orthorhombic Hf2Zn3Ga (Pmm2)
functional: vdW-DF3-opt2
remark: doubtful: it includes the strain energy of another functional's geometry
heat of formation: -0.33 eV per atom

trigonal In2Al2NSb3 (P3m1)
functional: PET-MAD-S 1.6 (machine-learned potential)
heat of formation: 0.02 eV per atom

modified-fluorite RuO2
functional: hybrid DFT (HSE06)
heat of formation: -0.85 eV per atom
observed: RuO2 (P42/mnm): formation enthalpy -305.1 kJ/mol (298 K, Kubaschewski thermochemical tables)

monoclinic Zr2TaNbO8F2 (P2)
functional: DFT (PBEsol)
heat of formation: -3.16 eV per atom

YTi2N3 (P-3m1)
functional: r²SCAN+D3(BJ)-ATM
heat of formation: -1.91 eV per atom

cubic TiS2 (Fd-3m)
functional: SCAN
remark: doubtful: it includes the strain energy of another functional's geometry
heat of formation: -1.53 eV per atom
observed: TiS2 (A (low-temperature solid), P-3m1): formation enthalpy -407.1 kJ/mol, or -1.4064 eV/atom (298 K)

Mg6LaHf (P4/mmm)
functional: hybrid DFT (HSE06)
remark: doubtful: it includes the strain energy of another functional's geometry
heat of formation: 0.03 eV per atom

orthorhombic ordered Sn0.5Ge0.25Si0.25 (Pmm2)
functional: optB88-vdW
remark: doubtful: it includes the strain energy of another functional's geometry
heat of formation: 0.12 eV per atom

orthorhombic Mg2ZrO4 (Imma)
functional: SevenNet-0 (machine-learned potential)
heat of formation: -2.96 eV per atom

tetragonal La3Zn2 (I4/mmm)
functional: MACE-MPA-0 (machine-learned potential)
heat of formation: -0.26 eV per atom

tetragonal ScHfZr2N (P4/mmm)
functional: DFT (r2SCAN)
heat of formation: -0.78 eV per atom

rhombohedral LiNbO3 (R3c)
functional: DFT (r2SCAN)
heat of formation: -2.80 eV per atom
observed: formation enthalpy -1365.2 kJ/mol (hexagonal, 298 K)